DFT results

rutile-type ZrO₂ (P4₂/mnm)
functional: r2SCAN meta-GGA
cell volume per atom: 12.9 Å^3/atom
measured: ZrO2 (P21/c): volume = 11.88 Å³/atom (diffraction)

Ge₄S₂SeTe (Cm), at 2 GPa
functional: DFT-LDA
cell volume per atom: 20.6 Å^3/atom

MgNbCu₄ (F4̄3m)
functional: SevenNet-l3i5 (machine-learned potential)
vL (polycrystal): 5.119 km s⁻¹
speed of sound (shear waves, polycrystal): 2.588 km s⁻¹
elastic Debye temperature θD: 358.8 K

PdZn₂ (P3̄m1)
functional: M06-SX
calculated electronic band gap: 0.00 eV